Task: estimate the PET-MAD-S 1.6 (machine-learned potential) result for Ga₅N₄As (space group No. 160).
Answer: softest optical mode frequency at q = 0 (negative if unstable) 60.41 1/cm

Q: What does GGA-PBEsol give for WNb₂HfC₃ (space group No. 160) (under 3 GPa pressure)?
A: The mean density of states in a window of roughly ±0.2 eV centred on E_F is 0.405 states/eV per atom.

Task: estimate the MGGAC result for NiCuRb₂Cl₆ (space group No. 164) (remark: doubtful: the average over energy may be far from the value at the Fermi level itself, and can even change the other way).
Answer: mean density of states in a window of roughly ±0.2 eV centred on E_F 0.490 states/eV per atom

Q: What does GGA-PBEsol give for C15 CaPd2 (space group Fd-3m) (remark: without LO-TO splitting)?
A: The highest Γ-point phonon frequency is 258 1/cm.

Q: What does GGA-PBEsol give for V4MoSi3 (space group Cmmm) (at 2 GPa)?
A: The V/N is 13 Å3/atom.

Q: What does r²SCAN give for C13H11Br2N2Sb (space group Cm) (-0.8% biaxial strain in the (001) plane)?
A: The V/N is 13 Å3/atom.
When unstrained C13H11Br2N2Sb (Cm) is measured, the volume is 12.23 Å³/atom (120 K, diffraction).

Task: estimate the rVV10 result for Sn2GeZnSe4 (space group Pm) (remark: without LO-TO splitting).
Answer: highest Γ-point phonon frequency 207 1/cm

Q: What does OFR2 give for CePtSi (space group I41md)?
A: The V/N is 20 Å3/atom.